Computed values

When WMoS2Se2 (alloy, P63/mmc) is measured, the optical gap is 1.74 eV (nanostructure, UV-Vis absorbance). When WMoS2Se2 in P3m1 (at 1 GPa) is calculated with GGA-PBE, the theoretical smallest direct gap is 1.208 eV. Experimentally, Ru (P63/mmc) has a shear modulus of 191.1 GPa (single crystal, Hill average of measured single-crystal constants), a Young's modulus of 430 GPa and a longitudinal speed of sound of 6530 m/s. Experimentally, Ru (hcp, P63/mmc) has a Poisson's ratio of 0.25 and a transverse speed of sound of 3740 m/s, or 3.74 km/s. We ran GFN1-xTB (tight binding) on Ru in Fm-3m and found that its shear modulus (Hill average) is 148.6 GPa, its Young's modulus (Hill average) is 362.1 GPa, its energy relative to the hcp structure is 30.79 meV/atom, its Poisson's ratio (Hill average) is 0.219, its longitudinal speed of sound in a polycrystal is 5.877 km/s and its transverse speed of sound in a polycrystal is 3.527 km/s. When MgCdS₂ in R3m, rhombohedral is calculated with RPBE, the lowest optical phonon at the zone centre (negative if imaginary) is 62.27 cm⁻¹. When AgLiTa₂S₆ in Cmmm, orthorhombic (under 4.5 GPa pressure) is calculated with PET-OMAD-S (machine-learned potential), the volume is 18.7 Å³/atom. We ran Stillinger-Weber (force field) on HgZnTe₂ in P-4m2, tetragonal ((110) biaxial strain, ε = +1.5%) and found that its energy relative to the unstrained cell is 2.376 meV/atom and its mean in-plane stress, positive in tension is 0.824 GPa. We ran GGA-PBE on TaTiO₄ in P2₁/c, monoclinic and found that its volume is 10.6 Å³/atom. In the lab, unstrained TiPt3 (Pm-3m) shows a volume of 14.80 Å³/atom (diffraction). We ran r²SCAN on L12 TiPt3 in Pm-3m (-1.2% biaxial strain in the (001) plane) and found that its volume is 14.9 Å³/atom. We ran GGA-PBE on Ba₃Mg₂Hf₃As₁₀ in Amm2, orthorhombic and found that its volume is 25.1 Å³/atom. We ran r²SCAN on Pd3IrPt2Ge3 in Pm (+3% biaxial strain in the (010) plane, other dimensions held) (remark: doubtful) and found that its energy relative to the unstrained cell is 32.25 meV/atom. We ran GGA-PBE on KNaZn₂F₆ in Fm-3m, cubic (under 3 GPa pressure) (remark: without LO-TO splitting) and found that its highest zone-center phonon is 553 cm-1. When Pb2SeS in P-4m2 is calculated with r²SCAN (remark: doubtful), the hole mass (harmonic mean over directions) is 0.589 m_e. In the lab, unstrained CuCl (P63mc) shows a volume of 21.25 Å³/atom (diffraction). When wurtzite CuCl in P63mc (-2% uniaxial strain along [1-100]) is calculated with PW91, the volume is 19.8 Å³/atom. We ran GGA-PBEsol on Pt3Zn7 in Im-3m and found that its density of states within about 0.4 eV of the Fermi level is 0.364 states/eV per atom. Experiment gives WSe2 (P63/mmc) at ambient pressure a band gap of 1.2 eV (indirect). When 2H-WSe₂ (under 1 GPa pressure) is calculated with GW (G₀W₀@PBE), the theoretical band gap is 1.15 eV. When In₂GaP₃ in P3m1, trigonal (under uniaxial strain of +1.5% in the [0001] direction) is calculated with GW (G₀W₀@PBE), the theoretical smallest direct gap is 1.155 eV. When Ge₅SnN₈ in Pm, monoclinic is calculated with PET-OMat-S (machine-learned potential) (remark: without LO-TO splitting), the highest zone-center phonon is 893 cm-1.